First-principles data

Compound	Space group	Theory	Mean atomic volume [A^3/atom]	experiment
InAl3As2Sb2	Pmm2	DFT-PBE	28.2	-
ordered Sn0.5Ge0.5	P63mc	GFN1-xTB (tight binding)	28.3	-
cubic spinel indium zinc sulfide	-	PBEsol+D3	20.6	volume = 21.21 Å³/atom (diffraction)
NaNCO	Cm	optB88-vdW	13.6	-
AuCuMg2F6	Fm-3m	PET-MAD-S 1.6 (machine-learned potential)	11.8	-
Sc4InN5	C2/m	MACE-MPA-0 (machine-learned potential)	11.7	-
FeMgB4	P6/mmm	SevenNet-l3i5 (machine-learned potential)	8.1	-
2H-tantalum disulphide	-	PBE+D3(BJ)	18.9	volume = 19.18 Å³/atom (diffraction)
ScGa3O6	Cm	MACE-MPA-0 (machine-learned potential)	10.9	-
ordered Hf0.75Zr0.25O2	P-42m	DFT-PBEsol	10.9	-
ordered Zn0.5Cd0.5S	Cm	PET-OMat-S (machine-learned potential)	23.0	-
ordered In0.4Ga0.6As	C2	PET-MAD-S 1.6 (machine-learned potential)	24.9	-
Y3Si2I	P-3m1	DFT-PBEsol	26.2	-
NiRuSi4	C2/m	PET-OMat-S (machine-learned potential)	14.0	-
ordered Mg0.25Zn0.25Cd0.5O	Amm2	DFT (r2SCAN)	14.7	-
HfZr3O8	C2/m	DFT-PBEsol	12.6	-
CdHgSeTe	P3m1	Stillinger-Weber (force field)	30.9	-
geikielite (MgTiO3)	R-3	DFT-PBE	10.6	volume = 10.26 Å³/atom (diffraction)
Zn3BN3	P4/mmm	DFT-PBE	10.7	-
SnGeSi4O12	C2	rigid-ion Morse (force field)	11.6	-
YGa2AlN4	P3m1	DFT-PBEsol	12.6	-
ZrMo2O8	P-3m1	PET-OMAD-S+D3(BJ) (machine-learned potential)	15.8	ZrMo2O8 (C2/c): volume = 13.00 Å³/atom (diffraction)
NbMo2	P-3m1	SevenNet-0 (machine-learned potential)	16.7	-
rhombohedral neodymium aluminum oxide	-	MACE-MPA-0 (machine-learned potential)	10.9	volume = 10.69 Å³/atom (diffraction)
schiavinatoite (BNbO4)	-	DFT-PBEsol	8.8	volume = 8.81 Å³/atom (diffraction)
InGa3N4	P-43m	PET-OMat-S (machine-learned potential)	12.8	-
Ga3Lu	Pm-3m	DFT (r2SCAN)	18.1	volume = 18.11 Å³/atom (diffraction)
ordered Hf0.5Zr0.5O2	Pc	DFT-PBEsol	11.1	-
RbAuI3	C2/m	DFT-PBEsol	39.1	volume = 40.85 Å³/atom (295 K, diffraction)
ordered W0.75Mo0.25Te2	Pm	PBE+D3(BJ)	24.6	-
Al2Ru4NbTi	R-3m	DFT-PBE	14.5	-
ZrPd4Si	P-6	PET-OMAD-S (machine-learned potential)	15.2	-